Computed values

## MgSe3Te2Zn4 [R3m]
DFT-PBEsol results
volume per atom: 25.4 A^3/atom

## AgAuSn3 [C2], +3% [100] uniaxial strain
DFT-r2SCAN results
volume per atom: 23.8 A^3/atom

## In4N8Sb3Y [P3m1]
DFT-PBEsol results
volume per atom: 16.8 A^3/atom

## CaSSrTe [R3m], +2% [0001] uniaxial strain
DFT-PBE results
volume per atom: 30.4 A^3/atom

## cubic SnTe
DFT-PBE results
volume per atom: 33.3 A^3/atom
experiment: volume 31.45 Å³/atom (diffraction)

## HfN3TiZr [P3m1], (0001)-plane biaxial strain: -0.8%
DFT-r2SCAN results
volume per atom: 11.0 A^3/atom

## SSe3Zr2 [Cm], (100)-plane biaxial strain: -0.5%
PET-OMat-S+D3(BJ) (machine-learned potential) results
volume per atom: 23.6 A^3/atom

## Ge2NiPd [P2_1/m], (001)-plane biaxial strain: +1%
DFT-PBEsol results
volume per atom: 14.6 A^3/atom

## Ge2PdPt [Pmc2_1], +3% [001] uniaxial strain
DFT-PBEsol results
volume per atom: 16.1 A^3/atom

## BiKO2 [R-3m], at 10 GPa
DFT-PBE results
volume per atom: 16.1 A^3/atom
experiment: BiKO2 (C2/c) at ambient pressure: volume 18.92 Å³/atom (diffraction)

## RuS2 [P-3m1]
DFT (LDA) results
volume per atom: 15.6 A^3/atom
experiment: RuS2 (Pa-3): volume 14.72 Å³/atom (diffraction)

## Co4GeSi3 [P2_1], at 2.5 GPa
SevenNet-0 (machine-learned potential) results
volume per atom: 11.1 A^3/atom

## orthorhombic O3SrZr [Pnma]
DFT-PBEsol results
volume per atom: 13.7 A^3/atom
experiment: volume 13.79 Å³/atom (diffraction)

## Sc2GaAlO6 [P-6m2]
MACE-MPA-0 (machine-learned potential) results
volume per atom: 11.0 A^3/atom

## Ge2Pt3Zn3 [Pm], (001)-plane biaxial strain: -2.4%
DFT-PBEsol results
volume per atom: 15.5 A^3/atom

## AuO2Pb [P6_3/mmc], -0.8% [0001] uniaxial strain
DFT-PBEsol results
volume per atom: 18.2 A^3/atom

## HfO6Pb2Zr [I4mm], (110)-plane biaxial strain: -2%
DFT-PBEsol results
volume per atom: 13.8 A^3/atom

## Co3Li2NbO8 [R-3m], -3% [1-100] uniaxial strain
PET-MAD-S 1.6+D3(BJ) (machine-learned potential) results
volume per atom: 9.3 A^3/atom

## AlGa2InO6 [R3], R3-ordered, unlike-pair fraction 100%
DFT-PBEsol results
volume per atom: 10.2 A^3/atom

## NiPS3 [C2/m], (001)-plane biaxial strain: +1%
rev-vdW-DF2 results
volume per atom: 18.4 A^3/atom

## CCrS [Pmn2_1], (001)-plane biaxial strain: +0.8%
DFT-PBEsol results
volume per atom: 10.9 A^3/atom

## CK [Immm]
PET-OMAD-S (machine-learned potential) results
volume per atom: 25.5 A^3/atom
experiment: CK (C2/m): volume 32.07 Å³/atom (diffraction)

## AlB2N3 [Cmc21], at 12 GPa
PET-MAD-S 1.6 (machine-learned potential) results
volume per atom: 6.9 A^3/atom

## AgBiO2 [C2/c]
MACE-MPA-0 (machine-learned potential) results
volume per atom: 16.6 A^3/atom

## HfNb2O8W [Pmmm]
MACE-MPA-0 (machine-learned potential) results
remark: doubtful: it relaxed to a cell whose proportions differ from the given one's by over 8%
volume per atom: 12.6 A^3/atom

## BiSbTe3 [R3m], (0001)-plane biaxial strain: -0.75%
PBE+D3(BJ) results
volume per atom: 32.3 A^3/atom

## GePb [P3m1]
DFT-PBE results
volume per atom: 33.2 A^3/atom

## Al2CoRu [P4/mmm]
DFT-PBEsol results
volume per atom: 12.3 A^3/atom

## Al3InSb4 [Pmm2], (100)-plane biaxial strain: -2.25%
DFT-PBE results
volume per atom: 30.7 A^3/atom

## LiNb2O8V [Pmmn]
PBE+U results
volume per atom: 13.4 A^3/atom

## AsBrZn2 [R-3m]
MACE-MPA-0 (machine-learned potential) results
volume per atom: 21.1 A^3/atom

## delta′-NNb [P6_3/mmc]
DFT-PBE results
volume per atom: 11.1 A^3/atom
experiment: volume 10.55 Å³/atom (diffraction)